Simulation summary

compound	symmetry	case	method	result	lab value
hexagonal CaIn2	No. 194	-	r²SCAN	electrical resistivity due to phonon scattering at room temperature in the direction of highest conductivity, calculated with r²SCAN 25.05 micro-ohm cm	-
La3Ga11	Immm	-	r2SCAN+rVV10	density ρ 6.90 g/cc; decomposition energy (negative if stable) 29 meV/atom; E_coh per atom 3.86 eV/atom; total DOS at the Fermi energy 0.27 per eV per atom	-
triclinic BaGa2SiS6	No. 1	-	HSE	calculated energy gap 3.90 eV	BaGa2SiS6 (alloy, R3): band gap 3.75 eV
orthorhombic Mg2WO5	No. 63	-	r²SCAN	lattice contribution to the thermal conductivity at room temperature, maximized over direction (Boltzmann equation, r2SCAN functional) 5.19 W/(m·K)	-
monoclinic Sr3Ga2P4(010) slab	No. 15	-	r²SCAN	E_surf 0.59 J m⁻²	-
PbCuAsS3	Pmn21	-	HSE	calculated lowest direct bandgap 1.68 eV; calculated band gap in the presence of spin-orbit coupling 1.24 eV	band gap 1.33 eV (295 K)
orthorhombic Ti6InBi	No. 38	-	r²SCAN	volume 18.5 Å³ per atom	-
monoclinic Sc6Bi5Te	No. 12	-	isotropic Eliashberg theory in r2SCAN	superconducting critical temperature Tc from the isotropic Eliashberg equations 0.0 K	-
rhombohedral AlGeSe	No. 166	-	HSE	calculated lowest direct bandgap 1.45 eV	-
tetragonal Ag2BeGeS4	No. 82	-	r2SCAN+rVV10	net spin moment 0.00 Bohr magnetons per atom	-
tetragonal EuGd2Se4	No. 122	-	r²SCAN	modulus of rigidity (G) 33 GPa; modulus of elasticity 84 GPa	-
Cu2ZnSiTe2Se2	C2	temperature: 600, bands: hse06, doping: 19	Boltzmann transport with scattering in proportion to the density of states (r2SCAN's bands fitted to HSE06's, with spin-orbit coupling)	Seebeck coefficient α at 600 K for 10¹⁹ cm⁻³ electron doping with relaxation time τ ∝ 1/DOS -140 uV/K; thermopower at 600 K for 10¹⁹ cm⁻³ hole doping with a scattering rate proportional to the density of states 271 uV/K	-
alpha-AgAlO2	-	-	G0W0@r2SCAN, before the exciton	calculated Eg (G0W0, no excitonic correction) 2.95 eV	-
C15b Laves phase MgCu4Sn	-	-	r2SCAN, for the best-conducting or the mean polarisation	interband onset energy (interband ε₂ = 1, best-conducting or average polarisation) 0.61 eV	-
ZnGaPS	R3m	-	optB86b-vdW	volume 20.2 Å³ per atom	-
monoclinic Sr2(CN2)Cl2	No. 12	-	HSE	calculated energy gap 5.46 eV	-